First-principles data

Measurements on CO2 (Pa-3) at ambient pressure find a volume of 14.82 Å³/atom (150 K, diffraction).
Q: What does DFT-LDA give for CO2 in P42/mnm, tetragonal (external pressure of 1 GPa)?
A: The volume is 11.7 Å³/atom.

Task: estimate the rev-vdW-DF2 result for In3AlN3Sb in P3m1, trigonal.
Answer: volume 18.2 Å³/atom

Q: What does SevenNet-0 (machine-learned potential) give for Cr3Fe7Ni2Pd2 in P4mm?
A: The volume is 12.0 Å³/atom.

Q: What does AM05 give for Na2AlH5 in P4/mmm (+3.6% biaxial strain in the (110) plane)?
A: The volume is 12.9 Å³/atom.

Q: What does r2SCAN meta-GGA give for Sc2YAlN4 in P4mm, tetragonal?
A: The volume is 11.8 Å³/atom.

Q: What does EAM (force field) give for Ti4Mo3 in C2/m?
A: The volume is 16.8 Å³/atom.

Q: What does PET-OMAD-S (machine-learned potential) give for Mg2Zr4CN in P-3m1?
A: The volume is 18.0 Å³/atom.

Experiment gives unstrained CdSe (P63mc) a volume of 28.05 Å³/atom (diffraction).
Q: What does HSE06 hybrid DFT give for wurtzite CdSe (+1.2% uniaxial deformation along [1-100])?
A: The volume is 29.1 Å³/atom.